First-principles data

According to r²SCAN, open-framework Si (Si24) [Cmcm] has a volume of 22 A^3/atom. Measurements on Si (Fd-3m) find a volume of 20.02 Å³/atom (diffraction).